First-principles data

formula; space group; system; measured; functional; remark; result
In2AsSb; P-4m2; at 3 GPa; InAs0.50Sb0.50 (alloy, zinc blende, F-43m): band gap = 0.11 eV (film, 5 K, magneto-infrared transmission); HSE06; doubtful: the gap is so narrow that the bands may be crossed or inverted; calculated E_g 0.13 eV
HfCo6Ge6; P6/mmm; -; -; LDA; -; density of electronic states g(E) within roughly 0.4 eV on either side of the Fermi level 0.685 states/eV per atom
KBiHf2O6; Amm2; +1.5% biaxial strain in the (001) plane; -; HSE06@PBE; -; calculated E_g 4.95 eV
Ti3InO6; R3; -; -; SevenNet-l3i5 (machine-learned potential); -; "modulus of rigidity (Hill average) 46.01 GPa; E_VRH 122.1 GPa; c11 202.5 GPa; c12 97.14 GPa; c13 78.74 GPa; c33 156.9 GPa"
SnPb2O6; C2/m; -; -; PBEsol; -; "ρ 9.039 g/cm^3; nearest-neighbor distance averaged over all atoms 2.099 Å; cell parameter a 12.48 Å; unit-cell parameter b 3.435 Å; lattice parameter c 5.620 Å; conventional unit cell angle β 106.5 degrees"
PtIn2; Fm-3m; -1% biaxial strain in the (001) plane; -; PET-OMat-S (machine-learned potential); -; frequency of the lowest Γ-point optical mode (negative values denote imaginary frequencies) 121.7 cm^-1
V3WSi8; Immm; -; -; PBE; -; "ρ 5.945 g/cm^3; nearest-neighbor distance averaged over all atoms 2.556 Å; cell parameter a 4.477 Å; unit-cell parameter b 7.825 Å; lattice parameter c 8.951 Å; average nearest-neighbor distance at the 10-coordinate V site 2.584 Å"
HfZr4CN4; R3m; -1.5% biaxial strain in the (0001) plane; -; PBE; -; strain along the (0001) plane normal 1.178 %